First-principles data

## TaWGe2Si2 (space group Cm)
PET-OMAD-S (machine-learned potential) results
remark: without LO-TO splitting
highest zone-center phonon frequency: 358 cm⁻¹

## monoclinic Pt3IrGeSi3 (space group Pm)
PW91 results
remark: doubtful: it includes the strain energy of another functional's geometry
formation energy: -0.61 eV per atom

## 3R-tantalum(IV) sulfide, at 1 GPa
rev-vdW-DF2 results
lowest optical phonon at the zone centre (negative if imaginary): 229.3 cm⁻¹

## rhombohedral AlGa2InO6 (space group R3), -2.4% biaxial strain in the (0001) plane
HSE06@PBE results
calculated smallest direct gap: 4.748 eV

## bcc tungsten
DFT (PBE) results
volume: 16.1 Å³ per atom
observed: volume = 15.85 Å³/atom (298 K, diffraction)

## trigonal MgCdSSe (space group P3m1)
DFT (PBEsol) results
remark: without LO-TO splitting
highest zone-center phonon frequency: 331 cm⁻¹

## trigonal Zn2HgCdS4 (space group P3m1)
DFT (PBE) results
lowest optical phonon at the zone centre (negative if imaginary): 25.37 cm⁻¹

## rhombohedral AlGaMg3O6 (space group R3m), +0.5% uniaxial strain along [0001]
DFT (r2SCAN) results
mean transverse strain: -0.119 %

## monoclinic NiPtGeSi (space group Pm), +1% biaxial strain in the (100) plane
DFT (PBEsol) results
density of states within about 0.2 eV of the Fermi level: 0.282 states/eV per atom
energy relative to the unstrained cell: 2.091 meV/atom
mean in-plane stress, positive in tension: 2.358 GPa

## trigonal AlScIn4N6 (space group P3m1), at 10 GPa
DFT (PBEsol) results
change in volume: -5.827 %

## AuSbSSe (space group R3m), at 2 GPa
DFT (PBEsol) results
calculated band gap: 0.43 eV

## CdMnTe2 (space group P4/mmm)
DFT (PBEsol) results
remark: not the ground state
density of states within about 0.2 eV of the Fermi level: 0.259 states/eV per atom
mean Fermi velocity: 6.074 10⁵ m/s
spin polarisation near the Fermi level: 65.81 %
largest spin moment on one atom: 4.247 μB